{"formula": "PrNi2B2C", "sg": "I4/mmm", "xc": "DFT-r2SCAN", "formation energy [eV/atom]": -0.47}
{"formula": "Ga4GeSb2Te", "sg": "I-4", "case": "temperature: 300, mass of: Ge, mass: 127.6", "xc": "Boltzmann equation in r2SCAN, with Ge's mass set to 127.6", "share of the lattice thermal conductivity that is tunnelling between modes at 300 K by the Boltzmann equation in r2SCAN, with one element's mass changed [%]": 0.72, "share of the heat-carrying phonons' scattering that is by four-phonon collisions at 300 K by the Boltzmann equation in r2SCAN, with one element's mass changed [%]": 10.6, "free path beyond which half of the heat is carried at 300 K by the Boltzmann equation in r2SCAN, with one element's mass changed [nm]": 126.0, "lattice thermal conductivity along a at 300 K by the Boltzmann equation in r2SCAN, with one element's mass changed [W/(m K)]": 15.17, "lattice thermal conductivity along b at 300 K by the Boltzmann equation in r2SCAN, with one element's mass changed [W/(m K)]": 15.17, "lattice thermal conductivity along c at 300 K by the Boltzmann equation in r2SCAN, with one element's mass changed [W/(m K)]": 13.32}
{"formula": "Tb2Al (0 1 2) surface", "sg": "Pnma", "xc": "DFT-r2SCAN", "surface energy [J/m2]": 1.19}
{"formula": "ScPtAl", "sg": "Pnma", "xc": "the bands' velocities (r2SCAN, with PBEsol's spin-orbit correction)", "plasma energy in r2SCAN [eV]": 3.36}
{"formula": "Au2GeP2", "sg": "C2/m", "xc": "G0W0 from r2SCAN", "lifetime of electrons at 2 eV by G0W0 [fs]": 14.3, "inelastic mean free path of electrons at 2 eV by G0W0 [nm]": 8.1, "inelastic mean free path of electrons at 5 eV by G0W0 [nm]": 1.7, "lifetime of holes at 2 eV by G0W0 [fs]": 7.1, "inelastic mean free path of holes at 2 eV by G0W0 [nm]": 2.7}
{"formula": "Fe9ZnGe2", "sg": "P4/mmm", "xc": "DFT-r2SCAN", "bulk modulus [GPa]": 153}
{"formula": "chalcopyrite NaPN2", "xc": "PBEsol, with HSE06's band energies", "acoustic phonons' share of the electrons' resistance, to the nearest 5% [%]": 20, "momentum relaxation time of electrons [fs]": 22, "electron mobility from full matrix elements, along the best axis [cm²/(V s)]": 46, "size of the Seebeck coefficient with 10¹⁸ electrons per cm³, by that model [μV/K]": 440, "electrons' density-of-states mass on HSE06's bands [mₑ]": 0.88, "electron mobility in the basal plane, where the crystal is tetragonal, trigonal or hexagonal [cm²/(V s)]": 45}
{"formula": "La2Al17", "sg": "R-3m", "xc": "DFT-r2SCAN", "density [g/cm³]": 3.50, "energy above competing phases [meV/atom]": 23, "cohesive energy [eV/atom]": 3.81, "states at Fermi level [per eV per atom]": 0.49}
{"formula": "BaIn2Sb4", "sg": "Pnma", "xc": "r2SCAN+rVV10", "shear modulus [GPa]": 23, "Young's modulus [GPa]": 57}
{"formula": "SrZnBi2 (1 0 0) surface", "sg": "I4/mmm", "xc": "DFT-PBEsol", "surface energy [J/m2]": 0.54}
{"formula": "GeS (germanium(II) sulfide)", "sg": "Cmcm", "xc": "Boltzmann equation in r2SCAN+D4", "share of the lattice thermal conductivity that is tunnelling between modes at 300 K by the Boltzmann equation in r2SCAN [%]": 0.78, "mean lattice thermal conductivity in r2SCAN with dispersion forces at 300 K [W/(m K)]": 8.5, "mean width of the phonons, as a share of their frequency, at 300 K by the Boltzmann equation in r2SCAN [%]": 1.85, "lattice thermal conductivity in its worst direction at 300 K by the Boltzmann equation in r2SCAN [W/(m K)]": 1.11, "ratio of the best direction's lattice thermal conductivity to the worst's at 300 K by the Boltzmann equation in r2SCAN": 13.13, "observed": "GeS (Pnma): thermal conductivity = 2 W/(m K) (single crystal, 298 K, approximate)"}
{"formula": "HfN (hafnium mononitride)", "sg": "P6_3/mmc", "xc": "DFT-r2SCAN", "formation energy [eV/atom]": -1.95, "observed": "HfN (B1, Fm-3m): formation enthalpy = -88.2 kcal/mol (298 K)"}
{"formula": "AlTi2V2N3", "sg": "P63/mmc", "case": "wavelength: 633, thickness: 10", "xc": "DFT-PBEsol", "yellowness b*": 2, "chroma C*": 6, "share of sunlight that a flat surface absorbs [%]": 41, "transmittance of daylight through a film 10 nm thick [%]": 13, "width of the hyperbolic range of photon energy [eV]": 0.00, "contrast of the reflectance between polarisations at 633 nm [points]": 8}
{"formula": "NaTiF4", "sg": "Pbcn", "xc": "r2SCAN+U", "net magnetic moment [μB/atom]": 0.00}
{"formula": "MnCrF5", "sg": "C2/c", "xc": "Boltzmann equation in the hybrid HSE06", "remark": "without scattering by spins", "ratio of the best direction's lattice thermal conductivity to the worst's at 300 K by the Boltzmann equation in HSE06": 2.23, "lattice thermal conductivity in its worst direction at 300 K by the Boltzmann equation in HSE06 [W/(m K)]": 1.42, "mean lattice thermal conductivity in HSE06 at 300 K [W/(m K)]": 2.2}
{"formula": "BaHo2NiO5", "sg": "Immm", "xc": "r2SCAN+U", "density [g/cm³]": 8.28, "energy above competing phases [meV/atom]": 9}
{"formula": "Mg2CdTe3", "sg": "Cc", "xc": "DD-r2SCANH with spin-orbit coupling", "calculated band gap [eV]": 3.04}
{"formula": "YMo2SbO9", "sg": "C2/c", "xc": "r2SCAN+rVV10", "density [g/cm³]": 4.58, "cohesive energy [eV/atom]": 5.85}
{"formula": "Ca2Ta2O7 (calcium pyrotantalate)", "sg": "C2/m", "xc": "DFT-HSE06", "calculated band gap [eV]": 6.28}
{"formula": "SrSnTeO6", "sg": "P312", "xc": "DFT-r2SCAN", "density [g/cm³]": 5.43, "energy above competing phases [meV/atom]": -28, "cohesive energy [eV/atom]": 4.67}
{"formula": "Cu2InGaTe4", "sg": "I-4", "xc": "DFT-HSE06", "calculated band gap [eV]": 1.22, "observed": "Cu2InGaTe4 (alloy, I-42d): band gap = 1.27 eV (film, optical absorption)"}
{"formula": "defect chalcopyrite cobalt thiogallate", "xc": "DFT-HSE06", "calculated band gap [eV]": 3.05}
{"formula": "LaHfRh", "sg": "Pnma", "xc": "r2SCAN+rVV10", "net magnetic moment [μB/atom]": 0.00}
{"formula": "NaCu2Te2", "sg": "P-3m1", "case": "(10-11) surface", "xc": "r2SCAN+rVV10", "surface energy [J/m2]": 0.34}
{"formula": "Y2ReAl3", "sg": "R-3m", "case": "spin-orbit: if heavy", "xc": "Eliashberg theory (on r2SCAN's linear response, with PBEsol's spin-orbit correction)", "coherence length without defects in r2SCAN, with any correction for spin-orbit coupling [nm]": 237, "spread of the superconducting gap over the Fermi surface in r2SCAN, with any correction for spin-orbit coupling [%]": 54, "product of λ and the phonons' mean square energy [meV²]": 189}
{"formula": "In2Ga (3 3 2) surface", "sg": "I4/mcm", "xc": "r2SCAN+rVV10", "work function [eV]": 4.07}
{"formula": "Sc2V3O8", "sg": "C2/m", "xc": "DFT-r2SCAN", "density [g/cm³]": 4.37, "energy above competing phases [meV/atom]": 7, "cohesive energy [eV/atom]": 6.57}
{"formula": "HgZnTe2", "sg": "I-42d", "xc": "Boltzmann equation in r2SCAN+rVV10", "share of the lattice thermal conductivity that is tunnelling between modes at 300 K by the Boltzmann equation in r2SCAN [%]": 8.14, "ratio of the best direction's lattice thermal conductivity to the worst's at 300 K by the Boltzmann equation in r2SCAN": 1.07, "lattice thermal conductivity in its worst direction at 300 K by the Boltzmann equation in r2SCAN [W/(m K)]": 1.05, "mean width of the phonons, as a share of their frequency, at 300 K by the Boltzmann equation in r2SCAN [%]": 4.10, "mean lattice thermal conductivity at 300 K by the Boltzmann equation in r2SCAN [W/(m K)]": 1.07}
{"formula": "HfTaAs", "sg": "Pnma", "xc": "DFT-r2SCAN", "shear modulus [GPa]": 93, "Young's modulus [GPa]": 239}
{"formula": "Tl3P11", "sg": "Pbcn", "xc": "DD-r2SCANH with spin-orbit coupling", "calculated band gap [eV]": 1.27}
{"formula": "GaSiO3", "sg": "P1", "xc": "DFT-r2SCAN", "shear modulus [GPa]": 24, "Young's modulus [GPa]": 59}
{"formula": "BaPd2S4", "sg": "P21/m", "xc": "DFT-r2SCAN", "net magnetic moment [μB/atom]": 0.00}